Simulation summary

Formula, Symmetry, System, Method, Remark, Result, observed
CuAg8, I4/mmm, -, PBEsol, -, formation energy 0.03 eV per atom, -
Cs2WO2S2, C2/c, -, r2SCAN, doubtful: two programs disagree under PBEsol, lattice constant c 10.23 Å, -
ordered Zr0.5Ti0.5NiGe2, P4mm, at p = 10 GPa, LDA, -, density of states within about 0.2 eV of the Fermi level 0.638 states/eV per atom, -
Na3AlAsP, C2/m, -, PET-OMAD-S+D3(BJ) (machine-learned potential), doubtful: it relaxed to a cell whose proportions differ from the given one's by over 8%, formation energy -0.50 eV per atom, -
Sr3CaF8, Pm-3m, -, r2SCAN, -, highest zone-centre vibration of the computed cell 370.1 cm⁻¹; energy of mixing from CaF2 and SrF2 in the Fm-3m structure 11.41 meV/atom, -
Pb2CdSn2S5, R-3m, -, r2SCAN, -, formation energy -0.57 eV per atom, -
HgZn5S3Te3, P3m1, -, r2SCAN, without LO-TO splitting, highest zone-center phonon frequency 324 cm⁻¹, -
LuSeH, P-6m2, -, r2SCAN, -, formation energy -1.56 eV per atom, -
ordered In0.4Al0.6P, Imm2, -, BLYP+D3(BJ), doubtful: it includes the strain energy of another functional's geometry, formation energy -0.57 eV per atom, -
ordered Cs0.25Rb0.5K0.25H, P4/mmm, -, r²SCAN+D3(BJ), -, volume 27.0 Å³ per atom, -
Sb4S3SeTe2, R3m, +5.4% shear strain between [11-20] and [1-100], N12-SX, -, calculated band gap 0.25 eV, -
NaScTi2O6, R3, -, PBEsol, -, elastic constant C44 52.41 GPa; highest zone-centre vibration of the computed cell 795.1 cm⁻¹; Poisson's ratio (Hill average) 0.303; longitudinal speed of sound in a polycrystal 7.733 km/s; transverse speed of sound in a polycrystal 4.107 km/s; elastic Debye temperature 617.8 K, -
CdZr, P4/nmm, -, vdW-DF-cx, -, density of states within about 0.2 eV of the Fermi level 0.740 states/eV per atom; mean Fermi velocity 3.912 10⁵ m/s, -
BeMg3S4, Cm, -, PBEsol, -, formation energy -1.29 eV per atom, -
ordered Sc0.375In0.375Al0.25N, P2/m, -2% strain applied along the [010] axis, PBEsol, without LO-TO splitting, highest zone-center phonon frequency 666 cm⁻¹, -
Bi2ScAlO6, R3, +0.75% biaxial strain in the (0001) plane, N12, -, mean electronic relative permittivity 5.745; long-wavelength refractive index (mean over directions) 2.397; birefringence (extraordinary less ordinary index) -0.074, -
ordered Ge0.4Sn0.6S1.4Se0.6, P3m1, -, LDA, doubtful: it includes the strain energy of another functional's geometry, formation energy -0.34 eV per atom, -
Ca3Al2Te6, R3, -1% biaxial strain in the (0001) plane, PBEsol, doubtful, mean electronic relative permittivity 7.369; long-wavelength refractive index (mean over directions) 2.715, -
4H-Ge, P63/mmc, started as P63/mmc, WC, -, calculated band gap 0.00 eV, -
SrYAl2, Amm2, using the SrCaAl2 cell parameters, PBEsol, -, "density of states within about 0.2 eV of the Fermi level 0.719 states/eV per atom; mean Fermi velocity 3.251 10⁵ m/s; Drude plasma energy (mean over directions) 2.833 eV; resistivity times mean free path, ρλ (mean over directions) 24.00 10⁻¹⁶ Ω m²", -
MgCd2Zn3S6, P3m1, -, r2SCAN, -, mean electron effective mass 0.20 electron masses, -
Li3NbO4, I4/mmm, -1.5% biaxial strain in the (110) plane, vdW-DF2, -, volume 9.5 Å³ per atom, "unstrained Li3NbO4 (C2/m): volume = 9.39 Å³/atom (20 K, diffraction)"
ordered In0.75Ga0.25P, P-43m, -, HSE06, -, calculated smallest direct gap 1.578 eV, "In0.75Ga0.25P (P63mc): band gap = 1.6 eV (nanostructure, 10 K, photoluminescence assigned to band-to-band emission)"
ordered CuAlS0.5Se1.5, C2, -, LDA, -, formation energy -0.68 eV per atom, -